First-principles data

Mg2Cd5Te7 (R3m); DFT-PBEsol; hole mass (harmonic mean over directions): 0.227 m_e
tetragonal La4Mg3Ge (P4/mmm); DFT (LDA); density of states within about 0.2 eV of the Fermi level: 1.012 states/eV per atom
triclinic CuAs2O6 (P-1); WC (remark: doubtful); hole mass (harmonic mean over directions): 2.800 m_e
monoclinic C6H9N3S2 (P21), ε_biax = -2.4% in the (001) plane; rVV10 (remark: doubtful: the cell isn't fully relaxed); volume: 11.0 Å³/atom
Tl2GeSe3 (P-1); hybrid DFT (HSE06); computed smallest direct gap: 2.000 eV; hole mass (harmonic mean over directions): 0.592 m_e [lab value: band gap = 1.7 eV (triclinic)]
rhombohedral W2ZnLa2Sr2O12 (R-3); hybrid DFT (HSE06); computed band gap: 4.77 eV
HgMoO4 (P2/c); DFT-PBEsol; volume: 12.9 Å³/atom [lab value: HgMoO4 (C2/c): volume = 13.58 Å³/atom (diffraction)]
monoclinic Tl2LaAcTe3Se (C2/m), Cm chemical order, 42% hetero-pairs; B3LYP; computed band gap: 2.38 eV
monoclinic Bi5GaHg2 (Cm); DFT-PBEsol; volume: 27.8 Å³/atom
orthorhombic Sn3Cu2Ni2 (Amm2); DFT-PBEsol; density of states within about 0.2 eV of the Fermi level: 0.473 states/eV per atom; shear modulus (Hill average): 36.01 GPa; Young's modulus (Hill average): 96.59 GPa; Poisson's ratio (Hill average): 0.341; longitudinal speed of sound in a polycrystal: 4.165 km/s; transverse speed of sound in a polycrystal: 2.045 km/s
Zr4GaSi (I422), at 6 GPa; HSE12; computed band gap: 0.00 eV
trigonal Cd6S2SeTe3 (P3m1), under uniaxial strain of +1% in the [0001] direction; hybrid DFT (HSE06); computed smallest direct gap: 0.914 eV; energy relative to the unstrained cell: 0.492 meV/atom; uniaxial stress, positive in tension: 0.609 GPa